Calculated properties

[DFT (PBEsol)] LaCeCu₂Ge₂ in P6̄m2, hexagonal, in the LaCeCu₂Si₂ lattice: net spin moment = 0.13 μB/atom
[PBEsol+D3] InP: hole effective mass (harmonic mean over directions) = 0.130 m₀ [lab value: hole mass = 0.4 m_e (sphalerite)]
[DFT (PBEsol)] ZrTiAs₂Se₂ in Imm2, orthorhombic: atomic volume = 18.7 A^3/atom
[DFT (r2SCAN)] Ti₂WCu₆ in P6/mmm, hexagonal, at 4.5 GPa: average DOS within approximately ±0.2 eV of the Fermi level = 0.334 states/eV per atom
[DFT (LDA)] Li₂MnGeSe₄ in I4̄2m, tetragonal (remark: doubtful: it includes the strain energy of another functional's geometry): E_form = -0.56 eV/atom
[hybrid DFT (HSE06)] scheelite-type ScVO₄ in I4₁/a, tetragonal, +0.5% (001) biaxial strain: calculated minimum vertical band gap = 4.068 eV, elastic strain energy = 0.483 meV atom⁻¹, mean in-plane normal stress in the tension-positive convention = 1.691 GPa [lab value: unstrained ScVO4 (I41/amd): optical gap = 3.49 eV (77 K, lowest band of the luminescence excitation spectrum)]
[hybrid DFT (HSE06)] Cs₂KCoC₆N₆ in Fm3̄m, cubic: calculated minimum vertical band gap = 6.924 eV
[DFT (PBEsol)] Ca₂ZnSO₆ in R3̄, rhombohedral: B_0 = 160 GPa
[HSE06+D3] CSe in P2₁3, cubic: elastic tensor component C11 = 2.95 GPa, elastic tensor component C12 = 3.62 GPa, elastic tensor component C44 = 1.50 GPa
[DFT (PBEsol)] YGe2TaO8 in I-4m2, +3% uniaxial strain along [001]: a-axis lattice constant = 6.714 Å, lattice constant c = 6.422 Å, mass per unit volume = 6.231 g cm⁻³, mean NN distance = 1.840 Å, minimum first-shell distance around Y = 2.191 Å, longest Y bond length in the first coordination shell = 2.424 Å
[HISS+SOC] Cu₂AuTe₆ in P3̄1m, trigonal, in the Pd₂AuTe₆ lattice: average DOS within approximately ±0.2 eV of the Fermi level = 0.430 states/eV per atom
[DFT (PBEsol)] MnZnB in Cmmm, orthorhombic: lowest q = 0 optical phonon frequency ν_opt (minus sign if imaginary) = 73.79 cm^-1
[DFT (PBEsol)] Pt₃Ni₅ in R3̄m, rhombohedral, at 2.5 GPa: average DOS within approximately ±0.2 eV of the Fermi level = 1.522 states/eV per atom, electron spin polarization in an energy window around E_F = -72.28 %, max. atomic spin moment m_s = 0.755 μB
[DFT (PBEsol)] IrAlO₄ in I4₁md, tetragonal: average DOS within approximately ±0.4 eV of the Fermi level = 0.337 states/eV per atom
[PBEsol+D3] Ag₂MgGeS₄ in I4̄2m, tetragonal: E_form = -0.50 eV/atom
[r²SCAN+D3(BJ)] C₁₂H₁₄Ru in P2₁2₁2₁, orthorhombic, at 3 GPa: atomic volume = 7.3 A^3/atom [lab value: C12H14Ru (P212121) at ambient pressure: volume = 8.68 Å³/atom (100 K, diffraction)]
[PET-MAD-S 1.6 (machine-learned potential)] In₄Al₃P₅As₂ in R3m, rhombohedral: elastic tensor component C44 = 30.48 GPa, polycrystalline Poisson's ratio ν (Hill average) = 0.285, empirical-model Hv = 5.114 GPa, longitudinal wave velocity of the polycrystalline aggregate = 5.204 km s⁻¹, transverse sound velocity v_t of the polycrystalline aggregate = 2.855 km s⁻¹, Debye temperature from elastic wave velocities = 328.0 K
[PET-OMat-S (machine-learned potential)] BaPdS3 in P63/mmc: E_form = -0.91 eV/atom
[DFT (PBEsol)] Y₄CoRh₅Sn₄ in Pm, monoclinic (remark: doubtful: the average over energy may be far from the value at the Fermi level itself, and can even change the other way): average DOS within approximately ±0.4 eV of the Fermi level = 0.582 states/eV per atom
[PBEsol+D3] La₂AsN in P4/mmm, tetragonal, uniaxially strained by -1.2% along [110]: atomic volume = 23.2 A^3/atom
[hybrid DFT (HSE06)] Rb₂CaSe₂O₈ in R3̄m, rhombohedral, in the Rb₂PbSe₂O₈ lattice: B_0 = 28 GPa
[r²SCAN+rVV10] WSe₂F₂ in Cmcm, orthorhombic (remark: doubtful: two programs disagree under rev-vdW-DF2): atomic volume = 22.7 A^3/atom
[PBEsol+SOC] CsEuTe2 in P63/mmc: average DOS within approximately ±0.2 eV of the Fermi level = 1.389 states/eV per atom, max. atomic spin moment m_s = 6.318 μB, maximum on-site orbital magnetic moment (absolute value) = 0.620 μB
[rev-vdW-DF2] WV2C in Cmcm: E_form = -0.27 eV/atom